First-principles data

crystal	symmetry	system	measured	theory	remark	result
Li₂CaAg₂P₂	R-3m	-	-	PET-OMAD-S (machine-learned potential)	-	shear modulus (Hill average) 30.88 GPa; Young's modulus (Hill average) 79.06 GPa; elastic constant C11 140.1 GPa; elastic constant C12 63.05 GPa; elastic constant C13 19.88 GPa; elastic constant C33 85.88 GPa
Sr₃Ag₂Zn₂P₄	P-3m1	+1.2% biaxial strain in the (10-10) plane	-	PBEsol	-	calculated band gap 0.0 eV
La₂CuAu₃Sn₄	P-4m2	-	-	PBEsol	-	calculated band gap 0.0 eV
Fe₆BSi₂	P-62m	-	-	PBEsol	-	density of states within about 0.2 eV of the Fermi level 0.618 states/eV per atom; spin polarisation near the Fermi level -36.81 %; shear modulus (Hill average) 98.87 GPa; Young's modulus (Hill average) 257.6 GPa; elastic constant C11 352.2 GPa; elastic constant C12 184.3 GPa
MgPbBi₂	P4/mmm	-	-	MS-B86bl	-	energy of formation -0.1 eV per atom
LiAu₅	P2/m	-	-	BEEF-vdW	doubtful: it includes the strain energy of another functional's geometry	energy of formation -0.2 eV per atom
KOsOBr₄	C2/m	-	-	LDA	doubtful: the average over energy may be far from the value at the Fermi level itself, and can even change the other way	density of states within about 0.2 eV of the Fermi level 0.946 states/eV per atom
W₂CoAl₃	R-3m	-	-	EAM (force field)	doubtful: it relaxed to a cell whose proportions differ from the given one's by over 8%	elastic constant C44 61.40 GPa; Poisson's ratio (Hill average) 0.349; longitudinal speed of sound in a polycrystal 5.344 km/s; transverse speed of sound in a polycrystal 2.575 km/s; elastic Debye temperature 347.2 K
Pb3Sn2HgTe6	C2/m	-	-	BEEF-vdW	-	density of states within about 0.4 eV of the Fermi level 0.285 states/eV per atom
FePt₆Ag	P4/mmm	-	-	r2SCAN-L	-	net moment 0.5 μB per atom
MnZn₁₂	Im-3	on the lattice of MnAl12	-	PBEsol	-	density of states within about 0.4 eV of the Fermi level 0.423 states/eV per atom; spin polarisation near the Fermi level -12.04 %; largest spin moment on one atom 2.940 μB
Cd₂Zn₄S₂TeSe₃	Cm	-1% uniaxial strain along [001]	-	PET-OMAD-S+D3(BJ) (machine-learned potential)	-	volume 23 Å³ per atom
C₃H₆N₂S	P2₁/c	at 1 GPa	C3H6N2S (P21/c) at ambient pressure: volume 9.55 Å³/atom (120 K, diffraction)	rVV10	-	volume 9 Å³ per atom
Sr₂La₂ZnW₂O₁₂	R-3	on the lattice of Ba2La2ZnW2O12	-	HSE06	-	mean distance to the nearest neighbour 2.050 Å; mean distance from the Sr site to its 6 nearest neighbours 2.617 Å
Sc₂BiSe	Pmmn	-	-	HSE06	-	energy of formation -1.3 eV per atom
CaMgAsO4F	C2/c	-	-	r2SCAN	-	mean electron mass 0.49 electron masses